DFT results

revPBE+D3(BJ) predicts that a sheet of Bi5SbSeTe8 has a CBM effective mass of 0.10 m₀.
PET-OMat-S (machine-learned potential) predicts that Al2CaMg2 in Cm, monoclinic has an enthalpy of formation of -0.1 eV/atom.
MEAM (force field) gives CuNi in P-6m2, hexagonal a volume per atom of 11 Å3/atom.
r²SCAN predicts that Cu2GaInO4 in Imm2, orthorhombic has a volume per atom of 12 Å3/atom.
PBEsol gives GeSi5 in Imm2, orthorhombic (uniaxial strain ∥ [001]: +2%) a frequency of the lowest Γ-point optical mode (negative values denote imaginary frequencies) of 112.8 cm^-1.
PBEsol gives rock salt scandium monosulfide an enthalpy of formation of -2.0 eV/atom. Experiment gives it a formation enthalpy of -413 kJ/mol (powder, 298 K, mass-loss Knudsen effusion).
rSCAN predicts that IrRu in P-6m2, hexagonal has an enthalpy of formation of 0.0 eV/atom.
PBE predicts that FeSi-type ruthenium monosilicide (remark: without LO-TO splitting) has a highest-frequency Γ mode without LO–TO splitting of 434 cm^-1.
PET-OMat-S (machine-learned potential) predicts that Al3CuNiRh in P4mm, tetragonal has a volume per atom of 13 Å3/atom.
PBEsol predicts that Fe3Pb2 in R-3m has a DOS near EF (about ±0.2 eV) of 0.607 states/eV per atom, a spin polarisation near the Fermi level of -0.95 % and a max. atomic spin moment ms of 2.217 μ_B.
PBE+D3(BJ) predicts that MoS2Se6W3 in P3m1, trigonal has a lattice parameter a of 3.245 Å, a c-axis lattice parameter of 25.22 Å, a mass density of 8.555 g/cm^3 and an average nearest-neighbor distance ⟨dNN⟩ of 2.491 Å.
PET-OMAD-S (machine-learned potential) predicts that Ge5PbSi4 in I-4m2, tetragonal has a frequency of the lowest Γ-point optical mode (negative values denote imaginary frequencies) of 22.80 cm^-1.
SevenNet-0 (machine-learned potential) predicts that AlInO3 in R-3 has a volume per atom of 11 Å3/atom.
PBE predicts that CdSiTe4Zn in Ama2, orthorhombic (remark: doubtful: it includes the strain energy of another functional's geometry) has an enthalpy of formation of -0.3 eV/atom.
r²SCAN gives ThCo2Ge2 in P4/nmm (spins alternating (100) planes) (remark: doubtful) a net spin moment of 0.0 μB/atom.
PBE gives N8Si3Zr3 in P-6, hexagonal (biaxially strained by -1.6% in the (0001) plane) a computed minimum direct band gap of 2.085 eV.
PBEsol gives InO6ScZn3 in R3m, rhombohedral (uniaxial strain ∥ [11-20]: +1%) a volume per atom of 13 Å3/atom.
MACE-MPA-0 (machine-learned potential) predicts that GeHfSiTi in Pm, monoclinic (biaxially strained by -3% in the (001) plane) has a volume per atom of 16 Å3/atom.
revPBE predicts that brizziite (sodium antimonate) (biaxially strained by +1.2% in the (0001) plane) has a strain energy of 3.061 meV per atom and a direction-averaged in-plane stress σip (positive for tension) of 2.776 GPa.
RPBE predicts that rock salt lead telluride has a polycrystalline shear modulus in the Voigt-Reuss-Hill approximation of 22.26 GPa, a VRH Young's modulus of 54.88 GPa, a stiffness matrix element C11 of 91.31 GPa, a stiffness matrix element C12 of 5.67 GPa, a stiffness matrix element C44 of 13.90 GPa and an isotropic Poisson ratio (VRH) of 0.233. As measured, it has a shear modulus of 22.6 GPa, a Young's modulus of 54.1 GPa (300 K, ultrasonic pulse-echo), a C11 of 105.3 GPa (rock salt, 300 K), a C12 of 7.64 GPa (single crystal, 303.2 K), a C44 of 13.4 GPa (at 303 K) and a Poisson's ratio of 0.28 (300 K, ultrasonic pulse-echo).
GFN1-xTB (tight binding) gives Al3As2In2P3 in R3m, rhombohedral (biaxially strained by +1.6% in the (0001) plane) a strain energy of 4.412 meV per atom and a direction-averaged in-plane stress σip (positive for tension) of 1.894 GPa.
PBE gives cesium oxide in R-3m, rhombohedral (uniaxial strain ∥ [1-100]: -3%) (remark: doubtful) an εs of 12.
MACE-MPA-0 (machine-learned potential) predicts that W3Mo5N8 in P-6m2 (-0.75% biaxial strain in the (0001) plane) has a strain energy of 3.312 meV per atom and a direction-averaged in-plane stress σip (positive for tension) of -7.280 GPa.
r2SCAN+D3(BJ)-ATM predicts that SSeSi in P3m1, trigonal has a volume per atom of 20 Å3/atom.
PBEsol predicts that Fe2Th in Fd-3m, cubic has a net spin moment of 1.0 μB/atom.
PBEsol predicts that Ga3N2P in P3m1, trigonal (biaxially strained by +1.2% in the (0001) plane) has a computed bandgap of 0.0 eV.
PBEsol predicts that Ba2O6ScTa in Pmm2, orthorhombic (uniaxial strain ∥ [100]: +1.5%) has a CBM effective mass of 0.45 m₀.
PBE+D3 gives BiSb3Se3Te3 in R3m, rhombohedral (uniaxial strain ∥ [100]: +1.6%) a volume per atom of 31 Å3/atom.
r²SCAN predicts that FeNi in P-6m2, hexagonal has a net spin moment of 1.7 μB/atom. Measurements on Fe0.5Ni0.5 (alloy, Fm-3m) find a saturation moment per atom of 1.65 μB (magnetisation).
r²SCAN predicts that Ti3SiO8 in C2/m (-2% biaxial strain in the (001) plane) has a computed minimum direct band gap of 2.201 eV.
PBE gives InSc2BN4 in P3m1 a computed minimum direct band gap of 1.003 eV.
PET-OMat-S (machine-learned potential) gives GaInSb2 in P3m1, trigonal a bulk elastic modulus of 39 GPa.